At the DFT (r2SCAN) level, Pd$_{3}$CrLa$_{2}$As$_{4}$ (P-4m2, tetragonal) (remark: metallic, and in good metals electrons carry most of the heat) shows a bulk over shear modulus of 3.03, a longitudinal sound speed of 4.41 km/s, a transverse sound speed of 2.11 km/s, a mean sound speed of 2.38 km/s, a Debye temperature of 261 K and a minimum lattice thermal conductivity of 0.66 W/(m K).

According to DFT (r2SCAN), EuReN3 (C2/c) has an electron density of states mass of 2.7 m_e, an effective density of conduction states at 300 K of 1.1e+20 per cm³, a distance to the next conduction band of its spin of 0.01 eV, a hole mass of 19 m_e, a hole density of states mass of 15 m_e and an effective density of valence states at 300 K of 1.4e+21 per cm³.

At the r2SCAN+U level, Mn$_{3}$Zn$_{2}$O$_{8}$ (Pmn2$_{1}$, orthorhombic) shows a formation energy of -1.8 eV per atom.

At the DFT (r2SCAN) level, Ga$_{2}$CuNi$_{2}$ (P4/mbm, tetragonal) shows a states at the Fermi level per eV per atom of its element (Ni 3d) of 0.59, a states at the Fermi level per eV per atom of its element (Cu 3d) of 0.076, a states at the Fermi level per eV per atom of its element (Ga 4s) of 0.035 and a states at the Fermi level per eV per atom of its element (Ga 4p) of 0.28.

According to r2SCAN+SOC, C$_{12}$H$_{12}$CdO$_{6}$ (C222$_{1}$, orthorhombic) has a valence spin splitting of 0.00 meV and a conduction spin splitting of 0.00 meV.

According to DFT (r2SCAN), IrV (Cmmm, orthorhombic) has a volume of 14 Å³ per atom. Experiment gives IrV (P4/mmm) a volume of 13.79 Å³/atom (diffraction).

At the r2SCAN+rVV10 level, SnAg$_{2}$Te$_{2}$ (C2/c, monoclinic) shows a nearest neighbours (Ag–Te) of 2.72 Å and a nearest neighbours (Ag–Sn) of 3.07 Å.

According to DFT (r2SCAN), Pt$_{6}$CoW (C2/m, monoclinic) has a shear modulus of 101 GPa, a Young's modulus of 269 GPa, a Poisson ratio of 0.33, a density of 19.7 g/cm³, a hydrostatic bulk modulus of 267 GPa and a universal anisotropy index of 0.81.

At the hybrid DFT (HSE06) level, ZnLi$_{2}$SiSe$_{4}$ (Pc, monoclinic) shows a calculated band gap of 3.8 eV.

According to DFT (r2SCAN), Ag$_{7}$Pd$_{3}$ (C2/m, monoclinic) has a shear modulus of 37.5 GPa, a Young's modulus of 102 GPa, a Poisson ratio of 0.36, a density of 10.8 g/cm³, a hydrostatic bulk modulus of 125 GPa and a universal anisotropy index of 1.4.

According to DFT (r2SCAN), BaCO$_{3}$ (C2/c, monoclinic) has a field gradient Vzz (C) of 3.04 ×10²¹ V/m² and a field gradient's asymmetry (C) of 0.04.

According to r2SCAN+U, Fe$_{2}$Se$_{3}$O$_{9}$ (P6$_{3}$/m, hexagonal) has a mean spins with what they induce (Fe) of 5 μB.

At the DFT (r2SCAN) level, ZnGeAsP (Cc, monoclinic) shows a shear modulus of 49.4 GPa, a Young's modulus of 122 GPa, a Poisson ratio of 0.24, a density of 4.79 g/cm³, a hydrostatic bulk modulus of 76.8 GPa and a universal anisotropy index of 0.47.

At the r2SCAN+rVV10 level, LaYPTe (R3m) shows an interband ε2 (0.5 eV) of 0.00, an interband ε2 (0.75 eV) of 0.02, an interband ε2 (1 eV) of 1.6, an interband ε2 (1.25 eV) of 5.5, an interband ε2 (1.5 eV) of 11 and an interband ε2 (2 eV) of 6.3.

At the DFT (r2SCAN) level, Ag$_{7}$Pt$_{3}$ (Amm2, orthorhombic) shows a mean Bader charge (Pt) of -0.34 e and a mean Bader charge (Ag) of 0.15 e.

According to hybrid DFT (HSE06), Mg(ClO3)2·6H2O (P21/c) has a calculated least direct gap of 7.48 eV and a calculated band gap with spin-orbit coupling of 7.48 eV.